Computed values

## Pb2Sn4Se3Te3 in P2/m, no. 10, Ga-on-Pb substitution (GaPb) (next to 2 Se and 4 Te), 1 in 4
DFT-PBEsol results
ΔE_sub: 0.39 eV

## Ti2CN in P-3m1, neutral C vacancy (site 2 of 2), 48-atom cell, from the pure elements
SevenNet-l3i5 (machine-learned potential) results
formation energy: 0.91 eV

## (010) TiMoSi2 surface in P-6m2, no. 187, 8.8 Å film
DFT-PBE results
density of states within about 0.2 eV of the Fermi energy: 0.832 states/eV per atom

## Mg2SnPCl3 in P4/mmm, Al substituting for Sn, 1 in 4
DFT-PBE results
ΔE_sub: -0.87 eV

## CdZnIn4O8 in F-43m, no. 216, N-on-O substitution (NO) (next to 3 In and 1 Zn), 12.5% N
TASK results
calculated largest Eg near the Fermi energy: 1.506 eV
calculated gap between the highest occupied and lowest unoccupied levels: 0.000 eV

## bunsenite (NiO), neutral vacant O site (VO), 32-atom cell, O-rich
DFT-PBE results
remark: doubtful
formation energy: 1.44 eV

## (010) InGaAl2N4 surface in Cm, no. 8, 8.1 Å film
DFT (r2SCAN) results
electron affinity χ: 3.75 eV

## ordered GaTe0.5Se0.5 in P-3m1, no. 164, ultrathin sheet, 2 layers
PBEsol+D3 results
calculated VBM–CBM gap: 1.08 eV
observed: GaTe0.5Se0.5 (alloy, monoclinic, C2/m): band gap 1.8 eV (nanostructure, photoluminescence)